At the DFT (PBE) level, Se in Cmmm shows a V/N of 22.7 Å3/atom. Experiment gives Se (P21/c) a volume of 30.13 Å³/atom (diffraction).
At the PBE+D3(BJ) level, GeSiO<sub>4</sub>(100) surface in Pmn2<sub>1</sub> (4.2 Å slab) (remark: doubtful: it includes the strain energy of another functional's geometry) shows a surface formation energy of 2.41 J/m2.
According to DFT-LDA, Sb<sub>Se</sub> (next to 2 Sn and 1 Ta) in TaSnS<sub>2</sub>Se<sub>2</sub> in Pm (1 of 8 replaced) has a DOS within ~0.4 eV of E<sub>F</sub> of 0.290 states/eV per atom.
According to PBE+rVV10L, a (010)-oriented surface of TiSi (titanium monosilicide) in Cmmm (6.2 Å slab) (remark: doubtful: it includes the strain energy of another functional's geometry) has a surface formation energy of 1.35 J/m2.
At the DFT (PBE) level, Ni<sub>3</sub>Sn<sub>2</sub>Sb<sub>2</sub> in C2/m shows a length of lattice vector a of 12.30 angstrom, a lattice parameter b of 4.079 angstrom, a c-axis lattice parameter of 5.394 angstrom, a calculated density of 8.362 g/cm³, an average nearest-neighbor distance of 2.615 angstrom and an interaxial angle β in the conventional cell of 105.3 deg.
According to r2SCAN meta-GGA, orthorhombic perovskite SZO(001) surface in Pnma (11.5 Å slab) has a CBM depth below vacuum of 1.76 eV.
According to DFT (PBE), GeSi4C5 in Cm has a length of lattice vector a of 10.37 angstrom, a lattice parameter b of 3.127 angstrom and a c-axis lattice parameter of 7.661 angstrom.
At the PW91 level, Va<sub>Si</sub><sup>0</sup> (site 4 of 4) in SnGeSi<sub>4</sub>N<sub>8</sub> in Pm (28-atom simulation cell, with respect to the elemental phases) (remark: doubtful: it includes the strain energy of another functional's geometry) shows a ΔE<sub>f</sub> of 10.76 eV.
According to DFT-LDA, GaAlSb2 in R3m has a calculated E<sub>gap</sub> of 0.31 eV.
According to DFT-LDA, In<sub>Ni</sub> in fcc nickel (doped with 6.25% indium) has a length of lattice vector a of 3.480 angstrom, a mean dopant-site bond length (CN = 12) of 2.524 angstrom and a volumetric strain based on volume per atom of 5.043 %.
At the DFT-LDA level, Va<sub>Zr</sub><sup>0</sup> in Ti<sub>3</sub>ZrO<sub>8</sub> in Pmm2 (48 atoms per supercell) shows a calculated largest eigenvalue gap in the neighborhood of the Fermi level of 1.853 eV and a calculated HOMO-LUMO gap of 1.853 eV.
At the DFT (PBE) level, MnP-type NiSi in Pnma shows a length of lattice vector a of 5.190 angstrom, a lattice parameter b of 3.351 angstrom, a c-axis lattice parameter of 5.623 angstrom, a calculated density of 5.896 g/cm³, an average nearest-neighbor distance of 2.288 angstrom and a shortest interatomic distance of 2.288 angstrom. As measured, it has a = 5.178, b = 3.331 Å (orthorhombic Pnma, Pnma setting, powder XRD, on the paper's own axes) and a density of 5.97 g/cm³ (orthorhombic, calculated from X-ray lattice constants).
At the DFT-LDA level, face-centered cubic lithium metal(001) surface (12.9 Å slab) shows a surface formation energy of 0.62 J/m2.
At the SevenNet-0 (machine-learned potential) level, Co<sub>2</sub>PdNi in Pmmm shows a formation energy of 0.10 eV atom⁻¹.
According to DFT (PBEsol), the (11-20) surface of Ce2PAs in R-3m (4.1 Å film) has an average nearest-neighbor distance of 2.726 angstrom, a film thickness (nucleus to nucleus) of 2.117 angstrom and a shortest interatomic distance of 2.697 angstrom.
At the r2SCAN meta-GGA level, NiCuAl<sub>2</sub>(010) surface in Cm (8.7 Å slab) shows a calculated E<sub>gap</sub> of 0.00 eV.
At the r2SCAN meta-GGA level, HfZr<sub>2</sub>TiO<sub>8</sub> in I-4 shows a length of lattice vector a of 5.031 angstrom and a c-axis lattice parameter of 10.45 angstrom.
At the HSE06@PBE level, an isolated sheet of WSeTe in P6<sub>3</sub>mc (3 ML) (remark: doubtful: the step to a band edge, which was taken from another method's bands, may not hold here) shows a CBM depth below vacuum of 4.72 eV.
At the SevenNet-0 (machine-learned potential) level, Y<sub>4</sub>TiNi<sub>3</sub>O<sub>12</sub> in P-1 shows a V/N of 11.3 Å3/atom.
At the rVV10 level, WMo<sub>2</sub>VS<sub>6</sub>O<sub>2</sub> in Cm shows a DOS within ~0.4 eV of E<sub>F</sub> of 0.171 states/eV per atom.
According to PET-OMat-S (machine-learned potential), ZnCd2S3 in Cmc21 has a formation energy of -0.70 eV atom⁻¹.
At the rev-vdW-DF2 level, TiMoTe4 in P-6m2 (under +1.5% of biaxial strain in the (0001) plane) shows a DOS within ~0.4 eV of E<sub>F</sub> of 0.399 states/eV per atom.
At the HSE06 hybrid DFT level, cubic gallium antimonide(110) surface (6.6 Å slab) shows a CBM depth below vacuum of 4.25 eV. When the (110) surface of GaSb (F-43m) is measured, the electron affinity is 4.06 eV (single crystal, (110) face, photoelectric threshold minus gap).
According to DFT (PBEsol), GeHf<sub>2</sub>O<sub>6</sub> in C222 has a calculated E<sub>gap</sub> of 4.31 eV.